* tetragonal Y₄Mg₃Ir (P4/mmm, no. 123): DFT-r2SCAN volume per atom 25.5 Å³ per atom
* orthorhombic Sr₂NpO₄ (Pbam, no. 55): DFT-r2SCAN volume per atom 16.3 Å³ per atom
* Ba5V3O12Cl (P63/m): DFT-r2SCAN volume per atom 17.9 Å³ per atom [experiment: volume = 17.83 Å³/atom (298 K, diffraction)]
* tetragonal NaInSnF₆ (P4₂nm, no. 102): DFT-r2SCAN volume per atom 16.0 Å³ per atom
* rhombohedral EuNi₅In (R3̄m, no. 166): DFT-r2SCAN volume per atom 14.5 Å³ per atom [experiment: volume = 14.70 Å³/atom (293 K, diffraction)]
* monoclinic Rb₂Li₂PaS₄ (C2/m, no. 12): r2SCAN+rVV10 volume per atom 24.6 Å³ per atom
* Zr5Ru4Zn (P4/mmm): DFT-r2SCAN volume per atom 17.5 Å³ per atom
* rhombohedral RbK₂SbF₆ (R3, no. 146): DFT-r2SCAN volume per atom 19.3 Å³ per atom
* trigonal NaTl₃Zn₂F₈ (P3̄m1, no. 164): DFT-r2SCAN volume per atom 17.1 Å³ per atom
* MnAs2O7 (P21): r2SCAN+U volume per atom 13.1 Å³ per atom
* rhombohedral HfSnS₂ (R3̄m, no. 166): DFT-r2SCAN volume per atom 23.7 Å³ per atom
* Rb2AgBrF8 (Immm): DFT-r2SCAN volume per atom 16.6 Å³ per atom